{"formula": "BaInAlF6", "sg": "P312", "xc": "DD-r²SCANH", "calculated lowest direct bandgap [eV]": 6.914}
{"formula": "As2Ba2Ca2O", "sg": "I4/mmm", "xc": "GGA-PBEsol", "calculated lowest direct bandgap [eV]": 0.373}
{"formula": "CrKLiO4", "sg": "I-4", "xc": "HSE03", "calculated lowest direct bandgap [eV]": 4.378, "hole effective mass mh* harmonically averaged over directions [m_0]": 5.604}
{"formula": "AlGaSe2", "sg": "Cm", "xc": "r²SCAN+D3(BJ)", "calculated lowest direct bandgap [eV]": 1.969}
{"formula": "Ca3OSi", "sg": "Imma", "case": "(010) in-plane biaxial strain of -1.5%", "lab value": "unstrained Ca3OSi (Imma): band gap 0.87 eV (powder, diffuse reflectance)", "xc": "HSE", "calculated lowest direct bandgap [eV]": 0.463}
{"formula": "wurtz-kesterite Cu2S4SiZn", "case": "under uniaxial strain of -1% in the [100] direction", "lab value": "unstrained Cu2S4SiZn (wurtz-stannite, Pmn21): smallest direct gap 3.32 eV (300 K)", "xc": "revPBE0", "calculated lowest direct bandgap [eV]": 3.908}
{"formula": "Cu2CdHfSe4", "sg": "I-42m", "case": "-0.5% uniaxial strain along [001]", "xc": "DD-RSH-CAM", "calculated lowest direct bandgap [eV]": 2.457}
{"formula": "BaAgPO4", "sg": "I-4", "xc": "HSE", "calculated lowest direct bandgap [eV]": 4.613, "median optical transition energy [eV]": 12.90}
{"formula": "wurtzite InN", "case": "shear strain of +3.38% between the [1-100] and [11-20] directions", "lab value": "unstrained InN (P63mc): band gap 0.7 eV (300 K, direct)", "xc": "B3LYP", "calculated lowest direct bandgap [eV]": 0.880, "total energy per atom referenced to zero strain [meV/atom]": 3.905, "stress in shear [GPa]": 2.244}
{"formula": "FH4Na5", "sg": "R-3m", "case": "(0001) in-plane biaxial strain of +1%", "xc": "mBJ", "calculated lowest direct bandgap [eV]": 7.565}
{"formula": "Se2Sn", "sg": "R-3m", "lab value": "Se2Sn (phase not stated): smallest direct gap 1.97 eV (single crystal, 77 K, allowed direct transitions, n-type, optical absorption)", "xc": "sX-LDA", "calculated lowest direct bandgap [eV]": 0.927}
{"formula": "AsCd2Cs4Mg2Sb3", "sg": "Fmm2", "case": "at 2 GPa", "xc": "HSE", "calculated lowest direct bandgap [eV]": 0.984}